Computed values

Formula, Space group, System, Theory, Remark, Result, expt.
Mn3O4, Fdd2, -2.4% uniaxial strain along [001], LAK, -, net spin moment 0.00 μ_B/atom, "unstrained Mn3O4 (body-centred tetragonal, I41/amd): saturation moment per atom = 0.264 μB"
CeAsO4, I41/a, on the lattice of SmAsO4, DFT (PBEsol), -, net spin moment 0.17 μ_B/atom, -
Ti3O5, C2/m, -0.5% biaxial strain in the (100) plane, GFN1-xTB (tight binding), -, average volume per atom 9.9 Å³/atom, unstrained Ti3O5 (C2/m): volume = 10.93 Å³/atom (diffraction)
SnFeGe, Ima2, spins alternating (100) planes, r2SCAN meta-GGA, -, maximum local spin moment 1.544 μB, -
Pb3C2Ge, P63mc, -, r2SCAN meta-GGA, "doubtful: the average over energy may be far from the value at the Fermi level itself, and can even change the other way", electronic DOS in a window of about ±0.4 eV centered on the Fermi energy 0.271 states/eV per atom, -
InTlS2-III, P63/mmc, -, B3LYP, -, calculated band gap 1.38 eV, "InTlS2 (layered, C2/c): band gap = 2.28 eV (fundamental absorption edge)"
Sn3SiC4, P-43m, -, DFT (PBEsol), -, mean electronic dielectric constant ε_∞ 8.941; orientationally averaged refractive index in the long-wavelength limit 2.990; birefringence (n_e − n_o) 0.000, -
Co3Ni, P63/mmc, -, EAM (force field), -, relative energy E_rel (reference: P2/m structure) 53.22 meV/atom, -